Calculated properties

rock-salt RbBr [Fm-3m], at 4 GPa / revTPSS / atomic volume 35.0 Å³ per atom [experiment: RbBr (Fm-3m) at ambient pressure: volume 40.65 Å³/atom (diffraction)]
HgSnS3 [R-3] / r2SCAN / theoretical band gap E<sub>g</sub> 0.95 eV
La<sub>3</sub>LuO<sub>6</sub> [Cm, no. 8] / PBEsol / atomic volume 15.1 Å³ per atom
NaAs [P2<sub>1</sub>2<sub>1</sub>2<sub>1</sub>, no. 19], at a pressure of 3 GPa / PBE0@PBE (remark: doubtful: the cell may not be fully relaxed) / theoretical minimum direct band gap 1.865 eV
Mg<sub>2</sub>SiO<sub>4</sub> [Fd-3m, no. 227], -0.8% uniaxial deformation along [110] / HSE06@PBE / theoretical band gap E<sub>g</sub> 6.94 eV [experiment: unstrained Mg2SiO4 (forsterite, Pnma): band gap 8.8 eV (298 K, approximate value)]
Ta3Hf5Si8 [Pmm2] / PBE / formation energy from the elements -0.36 eV atom⁻¹
HfSnS2Se2 [Cm], +2.4% biaxial strain in the (001) plane, other dimensions held / PBEsol / average nearest-neighbor distance 2.591 Å / shortest center-to-vertex distance in the S coordination polyhedron 2.484 Å / first-shell S bond distance (max.) 2.745 Å
Fe2PtNi [Pmm2] / PET-OMat-S (machine-learned potential) (remark: without LO-TO splitting) / highest phonon wavenumber at q = 0 (without LO–TO splitting) 252 cm-1
YNi2B2C [I4/mmm] / PBE / atomic volume 10.9 Å³ per atom
W<sub>3</sub>S<sub>5</sub>Te, 2D slab / r2SCAN (remark: doubtful) / ionization potential (IP) 5.23 eV
BaCdOSe [Pm, no. 6], same cell size and shape as BaHgOSe / PBE / theoretical minimum direct band gap 0.420 eV
orthorhombic Mo2ReS8W [No. 44], +1.6% biaxial strain in the (010) plane / PBE+D3(BJ) / atomic volume 17.6 Å³ per atom
Ga<sub>4</sub>Al<sub>2</sub>P<sub>3</sub>As<sub>3</sub> [Cm, no. 8] / GFN1-xTB (tight binding) / atomic volume 22.6 Å³ per atom
Nb<sub>2</sub>AlC MAX phase [P6<sub>3</sub>/mmc, no. 194], at a pressure of 6 GPa / PBE / density of states within about 0.2 eV of the Fermi energy 0.386 states/eV per atom
Sn<sub>2</sub>GeSi [R3m, no. 160], at a pressure of 1.5 GPa / r2SCAN / theoretical minimum direct band gap 0.265 eV
Hf3NbO8 [Amm2] / PET-OMat-S (machine-learned potential) / shear modulus (VRH average) 64.76 GPa / modulus of elasticity (Hill average) 172.4 GPa / Poisson's ratio (Hill) 0.331 / longitudinal wave velocity of the polycrystalline aggregate 5.223 km/s / polycrystalline transverse sound velocity 2.627 km/s / Debye temperature from elastic constants 392.6 K